Simulation summary

Sr3NBi (Pm-3m) was studied in PET-OMAD-S (machine-learned potential), where its volume equals 27.6 A^3/atom.
α-PbO2-type stannic oxide (Pbcn) was studied in DFT (PBEsol) (remark: doubtful), where its calculated lowest direct bandgap equals 1.262 eV. Experimentally, SnO2 (Pbcn) has a band gap of 3.74 eV (film, optical transmission).
HfTiNb2N4 (P2/m) (-0.5% uniaxial strain along [001]) was studied in LAK, where its volume equals 10.9 A^3/atom.
Sn3Ge4Te7 (C2/m) (+3% biaxial strain in the (010) plane) was studied in r2SCAN meta-GGA, where its E_strained − E_unstrained equals 13.55 meV/atom and its mean biaxial stress (tension positive) equals 2.188 GPa.
Within HSE06 hybrid DFT, tetragonal BTO (P4mm) is found to have a calculated lowest direct bandgap of 3.601 eV. Measurements on it find a smallest direct gap of 3.05 eV (298 K, optical absorption).
Within DFT (PBE), FeCo3S8 (R-3) is found to have a volume of 13.8 A^3/atom.
NaAgCoO2 (C2/m) was studied in r2SCAN meta-GGA, where its total magnetic moment per atom equals 0.00 Bohr magnetons per atom.
Within SCAN, PdNiSi2 (Pmn2_1) (-0.5% biaxial strain in the (100) plane) is found to have an electronic DOS in a window of about ±0.2 eV centered on the Fermi energy of 0.242 states/eV per atom.
Within DFT (PBEsol), Al3B3N5Sb (Cm) is found to have a volume of 11.1 A^3/atom.
A two-dimensional structure of carbon (-0.5% uniaxial strain in its plane, at right angles to a shortest lattice vector) was studied in rSCAN (remark: doubtful: the k-mesh, or the interpolation on it, may be too coarse; without LO-TO splitting), where its ω_max(Γ) equals 1637 cm⁻¹.
Within DFT (PBE), a sheet of NiI2 (remark: doubtful) is found to have a me* of 0.96 m_e.
Al3NO3 (R-3m) was studied in DFT (PBEsol) (remark: doubtful), where its hole effective mass (harmonic mean over directions) equals 1.210 m_e.